We ran phonons alone in r2SCAN, at 300 K on MoAlB MAB phase (Cmcm) and found that its mean free path of electrons at 300 K in r2SCAN is 12.3 nm.
When Ti2Si (I4/mcm) is calculated with DFT-r2SCAN, the density is 4.44 g/cm³, the energy above competing phases is -1 meV/atom, the cohesive energy is 5.39 eV/atom and the states at Fermi level is 0.43 per eV per atom.
We ran DFT-r2SCAN on orthorhombic Ag2La (Imma, No. 74) and found that its formation energy is -0.30 eV per atom.
When orthorhombic HgYb2 (Pnma, No. 62) is calculated with PBEsol, at 300 K with vibrations, the volume at 300 K with vibrations by PBEsol is 27.43 Å³ per atom.
Experiment gives BaMgF4 (Cmc21) a volume of 14.53 Å³/atom (250 K, diffraction). We ran DFT-r2SCAN on BaMgF4 (Cmc21) and found that its volume is 14.5 Å³ per atom.
We ran DFT-r2SCAN on cubic BLaPd3 (Pm-3m, No. 221) and found that its highest vibration at Γ, without the longitudinal shift is 391 cm⁻¹ and its lowest optical vibration is -66 cm⁻¹.
We ran scattering in proportion to the density of states in r2SCAN with spin-orbit coupling on trigonal ClCu (P3121, No. 152) (temperature: 600, doping: 21) and found that its Seebeck coefficient with 10²¹ holes per cm³ at 600 K, with scattering in proportion to the density of states is 158 μV/K.
When hexagonal BaIn2Pb2Yb (P-6m2, No. 187) is calculated with DFT-r2SCAN, the computed band gap is 0.00 eV.
When orthorhombic B4CrLu (Cmmm, No. 65) is calculated with DFT-r2SCAN, the volume is 9.4 Å³ per atom.
We ran DFT-r2SCAN on monoclinic Al3F12KNa2 (C2, No. 5) and found that its electronic permittivity is 1.74, its lowest optical vibration is 50 cm⁻¹, its highest vibration at Γ, with the longitudinal shift is 793 cm⁻¹ and its polar coupling factor 1/ε∞ − 1/ε0 is 0.366.
When NaTaSi2P4 (R3m) is calculated with r2SCAN+rVV10, the volume is 18.6 Å³ per atom.
We ran r2SCAN+rVV10 on orthorhombic Cl3Rb (Pnma, No. 62) and found that its formation energy is -1.30 eV per atom.